Simulation summary

[LDA] TlAsF6 (R-3): theoretical energy gap = 4.73 eV
[evGW@r2SCAN] Ti2Pt2InBi (I-42d, no. 122): theoretical energy gap = 1.05 eV
[HSE06] ordered ScSi0.5Ge0.5 (Amm2, no. 38), +2.25% shear strain between [010] and [001]: theoretical energy gap = 0.00 eV
[r2SCAN] CuAgHgSnSe4 (I-4): theoretical energy gap = 0.00 eV
[MN15-L] SrPtWO6 (P312), on the lattice of BaPtWO6: theoretical energy gap = 2.42 eV
[HISS] YPt5As (P4/mmm, no. 123): theoretical energy gap = 0.00 eV
[HSE06] Y2O2Se (P-3m1, no. 164): theoretical energy gap = 3.18 eV
[HISS] TaNiAl2 (P4/mmm, no. 123): theoretical energy gap = 0.00 eV
[r2SCANh] ordered Hg0.5Zn0.5S0.75Te0.25 (P3m1, no. 156) (remark: doubtful: the run may have ended in a false, metastable or unconverged electronic or spin state): theoretical energy gap = 0.30 eV
[WC] GeSi3C4 (P-4m2), -3% uniaxial strain along [001]: theoretical energy gap = 1.28 eV
[HSE06] GdAu2Si2 (I4/mmm, no. 139): theoretical energy gap = 0.00 eV
[HSE06] VWN2 (Pmm2, no. 25): theoretical energy gap = 0.00 eV
[DD-RSH-CAM] ordered GaP0.2As0.8 (I-4m2, no. 119), +1.6% biaxial strain in the (001) plane: theoretical energy gap = 1.30 eV [experiment: unstrained GaP0.2As0.8 (alloy, F-43m): band gap = 1.62 eV (300 K)]
[HSEsol] In2S (C2/m, no. 12): theoretical energy gap = 0.00 eV
[MS0] PbSnO3 (R-3, no. 148), at 6 GPa: theoretical energy gap = 2.69 eV [experiment: PbSnO3 (Fd-3m) at ambient pressure: band gap = 2.8 eV (powder, UV-vis diffuse reflectance)]
[r2SCAN0] Sc2YAl2N5 (R-3m, no. 166): theoretical energy gap = 2.45 eV
[HSE06] 27R-SiC (R3m, no. 160): theoretical energy gap = 2.92 eV [experiment: SiC (4H, P63mc): band gap = 3.3 eV]
[v2-sregTM] Hf2TaVC4 (Cmmm, no. 65), on the lattice of Hf2TaNbC4: theoretical energy gap = 0.00 eV
[LDA] ordered Cd0.5Zn0.5S0.875Se0.125 (P3m1, no. 156): theoretical energy gap = 0.51 eV
[SCAN0] Mg3ZnO4 (C2/m), +1.6% biaxial strain in the (010) plane, other dimensions held: theoretical energy gap = 6.09 eV
[r2SCAN] InAl2P3 (I-4m2, no. 119), -1% biaxial strain in the (001) plane: theoretical energy gap = 1.79 eV
[HSE06] InAl2PAs2 (P3m1, no. 156), +2% uniaxial strain along [0001]: theoretical energy gap = 1.54 eV
[DD-PBE0] ordered Sr0.25Ca0.75F2 (Pm-3m, no. 221): theoretical energy gap = 12.38 eV
[HSE06] half-Heusler NbIrGe (F-43m): theoretical energy gap = 1.34 eV
[HLE16] Rb2LiBi (Cmcm), +2% biaxial strain in the (001) plane, other dimensions held: theoretical energy gap = 1.08 eV
[CAM-B3LYP] AuRhS2 (R-3m): theoretical energy gap = 4.31 eV
[HSE06] Zr4Ta4SiGe3 (Amm2): theoretical energy gap = 0.00 eV
[HSE06] Ba2MgAs2 (Cmc2_1, no. 36): theoretical energy gap = 1.52 eV
[r2SCAN] Sc2RuIn (P4/mmm), at 4.5 GPa: theoretical energy gap = 0.00 eV
[r2SCAN+rVV10] Hf2Sn3S4Se6 (P3m1, no. 156): theoretical energy gap = 0.72 eV
[HSE06] Cs2AuCuSe2 (C2/m, no. 12): theoretical energy gap = 2.45 eV
[LDA] Al3NPAs (Imm2, no. 44): theoretical energy gap = 0.46 eV